Computed values

ZnPbSeTe in P3m1, trigonal by PBE => lowest optical phonon at the zone centre (negative if imaginary) 22.13 cm⁻¹
LiCdH2 in P4/mmm, tetragonal, at 2.5 GPa by LDA => volume 10.5 Å³/atom
Pd3Ni3Mn2N2 in P4mm, tetragonal, +1.6% uniaxial strain along [001] by PBE => calculated band gap 0.00 eV
B31 NiSi by LDA => volume 11.5 Å³/atom; vs measured: volume = 12.15 Å³/atom (diffraction)